First-principles data

When Cd4ZnSeS4 (Cm) (-1.2% uniaxial strain along [010]) is calculated with PBEsol, the lattice constant a is 13.54 angstrom, the cell parameter along the b axis is 4.018 angstrom, the unit-cell edge length c is 10.05 angstrom, the ρ_calc is 5.013 g/cm3, the mean nearest-neighbour distance is 2.451 angstrom and the distance from selenium to the closest atom in its first coordination shell is 2.600 angstrom.
When a sheet of TiSnSe4 (+1.5% biaxial strain in its plane) is calculated with PBE, the mean nearest-neighbour distance is 2.626 angstrom, the thickness between the outermost atoms is 3.115 angstrom, the distance from tin to the closest atom in its first coordination shell is 2.736 angstrom and the longest Sn–neighbour distance in the first coordination sphere is 2.796 angstrom.
We ran PW91 on trigonal Ga₃AlIn₂N₆ (P31m) (under uniaxial strain of +1.5% in the [11̄00] direction) and found that its harmonic average of the effective mass of holes over crystal directions is 0.379 m_0.
We ran MACE-MPA-0 (machine-learned potential) on orthorhombic La₂PdAuSi₄ (Amm2) (remark: without LO-TO splitting) and found that its highest-frequency Γ mode without LO–TO splitting is 336 1/cm.
When CaTaO3 (Pm-3m) (-0.75% uniaxial strain along [110]) is calculated with PBEsol, the mean density of states in a window of roughly ±0.2 eV centred on E_F is 0.226 states/eV per atom, the energy relative to the unstrained structure is 0.214 meV atom⁻¹ and the uniaxial tensile stress (negative in compression) is -0.639 GPa.
When geikielite (MgTiO₃) (R3̄) (external pressure of 2.5 GPa) is calculated with LDA (remark: doubtful), the harmonic average of the effective mass of holes over crystal directions is 2.113 m_0.
We ran PBEsol on monoclinic PdSb₂ (C2/c) and found that its distance from palladium to the closest atom in its first coordination shell is 2.592 angstrom and its longest Pd–neighbour distance in the first coordination sphere is 2.594 angstrom.
We ran PBEsol on cubic Pd (Fm3̄m) and found that its mean density of states in a window of roughly ±0.2 eV centred on E_F is 2.120 states/eV per atom, its mean magnitude of the group velocity on the Fermi surface is 2.954 10⁵ m/s, its Hill shear modulus is 53.28 GPa, its Young's modulus E in the Hill approximation is 147.0 GPa, its C11 is 245.2 GPa and its C12 is 182.9 GPa. When it is measured, the shear modulus is 43 GPa (polycrystal, coarse-grained, fully dense), the Young's modulus is 123 GPa (polycrystal, 293 K), the C11 is 227 GPa (cubic, single crystal, 298 K, adiabatic) and the C12 is 176.1 GPa (0 K, adiabatic).
When rhombohedral RbCd₄P₃ (R3̄m) is calculated with LDA, the E_form is -0.18 eV per atom.
We ran PBE on monoclinic PbGe₃Si₂N₈ (Pm) (under uniaxial strain of -2.4% in the [010] direction) and found that its volume is 12.6 Å³/atom.
We ran PBE on orthorhombic Fe₂GaO₄ (Imma) (under biaxial strain of -1.2% in the (001) plane) and found that its volume is 10.6 Å³/atom.
We ran GFN1-xTB (tight binding) on 2H-WSe₂ (P6₃/mmc) (external pressure of 2 GPa) and found that its volume is 18.2 Å³/atom. As measured, WSe2 (P63/mmc) at ambient pressure has a volume of 20.15 Å³/atom (diffraction).
When monoclinic IrCo₃Si₄ (Pm) is calculated with PBEsol, the E_form is -0.65 eV per atom.
When InAl2P3 (P3m1) (+3.6% shear strain between [0001] and [1-100]) is calculated with HSE06, the computed energy gap is 1.90 eV.
When Sr2N (R-3m) is calculated with PBE+D3(BJ), the E_form is -0.60 eV per atom.
When La2FeAlO6 (Fm-3m) is calculated with r2SCAN, the lattice constant a is 7.706 angstrom, the ρ_calc is 6.627 g/cm3, the mean nearest-neighbour distance is 2.056 angstrom, the distance from oxygen to the closest atom in its first coordination shell is 1.876 angstrom and the longest O–neighbour distance in the first coordination sphere is 1.977 angstrom.
When orthorhombic InScN₂ (Pna2₁) is calculated with PBEsol, the volume is 14.8 Å³/atom.
We ran PBEsol on InGa2Al3N6 (P3m1) and found that its lattice constant a is 3.198 angstrom, its unit-cell edge length c is 15.65 angstrom, its ρ_calc is 5.021 g/cm3, its mean nearest-neighbour distance is 1.925 angstrom, its distance from nitrogen to the closest atom in its first coordination shell is 1.873 angstrom and its longest N–neighbour distance in the first coordination sphere is 2.174 angstrom.
When orthorhombic NbP₂O₆ (Pbca) is calculated with SevenNet-l3i5 (machine-learned potential), the E_form is -1.81 eV per atom.
We ran vdW-DF-cx on orthorhombic Cs₃Cl₂Br (Immm) (under uniaxial strain of -2.4% in the [100] direction) and found that its volume is 43.4 Å³/atom.
When rhombohedral PbRuSb₂ (R3m) (external pressure of 4 GPa) is calculated with rSCAN, the computed energy gap is 0.00 eV.
When monoclinic In₂GaSbN₄ (Cm) is calculated with PET-OMat-S (machine-learned potential), the volume is 15.5 Å³/atom.
We ran PBEsol on rhombohedral Zr₃Ge₃N₈ (R3̄m) and found that its elastic Debye temperature θ_D is 519.3 K.
We ran PBEsol on tetragonal Li₂CdSnSe₄ (I4̄2m) and found that its volume is 25.6 Å³/atom. As measured, Li2CdSnSe4 (Pna21) has a volume of 25.80 Å³/atom (293 K, diffraction).